Calculated properties

We ran PET-OMat-S (machine-learned potential) on ZrSi7C8 (P3m1) and found that its single-crystal elastic constant C11 is 415.7 GPa, its single-crystal elastic constant C12 is 89.46 GPa, its single-crystal elastic constant C13 is 59.26 GPa, its single-crystal elastic constant C33 is 465.9 GPa and its single-crystal elastic constant C44 is -90.00 GPa.
We ran DFT (LDA) on Re2 S1 Se1 Te2 (P3m1) and found that its D(E) averaged from about 0.2 eV below to about 0.2 eV above E$_F$ is 0.768 states/eV per atom.
We ran MACE-MPA-0 (machine-learned potential) on IrAl$_3$ (#25) and found that its atomic volume is 14.3 Å^3/atom.
Experiment gives Ni (Fm-3m) an ordered moment of 0.62 μB (for Ni, neutron scattering). When hcp Ni (#194) is calculated with DFT-PBEsol, the D(E) averaged from about 0.2 eV below to about 0.2 eV above E$_F$ is 1.980 states/eV per atom, the degree of spin polarisation around E$_F$ is -83.04 % and the highest spin magnetic moment among all atomic sites is 0.631 Bohr magnetons.
We ran PET-OMAD-S (machine-learned potential) on MgZnSSe (R3m) and found that its single-crystal elastic constant C44 is 16.15 GPa.
We ran DFT-PBE on an ultrathin sheet of Al$_2$TeSe (remark: doubtful) and found that its ionisation energy is 5.52 eV.
When Al$_3$P$_2$As (#31) is calculated with DFT (r2SCAN), the E$_{form}$ is -0.71 eV/atom.
We ran PET-OMAD-S (machine-learned potential) on zinc blende MoN (remark: doubtful: it includes the strain energy of another functional's geometry) and found that its energy difference ΔE with respect to the P63mc phase is 411.8 meV/atom.
We ran DFT (LDA) on Zn$_3$S$_2$Se (#8) (ordered Imm2 structure) and found that its a-axis lattice constant is 6.605 angstrom, its lattice parameter b is 11.45 angstrom, its c lattice constant is 3.814 angstrom, its density ρ is 4.785 g/cm3 and its average nearest-neighbour interatomic distance is 2.314 angstrom.
We ran PET-OMat-S+D3(BJ) (machine-learned potential) on Hg5S3SeTe (Imm2) and found that its E$_{form}$ is -0.15 eV/atom.
When a sheet of Bi2Te3 is calculated with PET-OMat-S (machine-learned potential), the average in-plane Young's modulus Y$_{2D}$ is 41.53 N/m.
When LiAg$_7$ (#225) (same cell size and shape as LiPt$_7$) is calculated with DFT (LDA), the calculated band gap is 0.00 eV.